{"formula": "beta-Y2Si2O7", "sg": "C2/m", "xc": "r2SCAN", "volume [Å^3/atom]": 13.0, "experiment": "volume 12.91 Å³/atom (100 K, diffraction)"}